{"compound": "Hg3SnF6", "space_group": "C2/m", "method": "r²SCAN+rVV10", "cell volume per atom [Å³ per atom]": 17.0}
{"compound": "BeSn(BO3)F", "space_group": "P3", "method": "r²SCAN+rVV10", "cell volume per atom [Å³ per atom]": 12.1}
{"compound": "K₂HBr₅", "space_group": "P2/m", "method": "r²SCAN+rVV10", "cell volume per atom [Å³ per atom]": 33.3}
{"compound": "TlMnTe₂", "space_group": "I4̄m2", "method": "r2SCAN", "cell volume per atom [Å³ per atom]": 32.3}
{"compound": "PbNb2O6", "space_group": "C2/c", "experimental value": "PbNb2O6 (R3m): volume 13.62 Å³/atom (diffraction)", "method": "r2SCAN", "cell volume per atom [Å³ per atom]": 13.2}
{"compound": "coesite (silica)", "experimental value": "volume 11.39 Å³/atom (diffraction)", "method": "r2SCAN", "cell volume per atom [Å³ per atom]": 11.4}
{"compound": "BaSrNH", "space_group": "R3m", "method": "r²SCAN+rVV10", "cell volume per atom [Å³ per atom]": 21.4}
{"compound": "LuMgPb", "space_group": "I4/mmm", "method": "r²SCAN+rVV10", "cell volume per atom [Å³ per atom]": 24.8}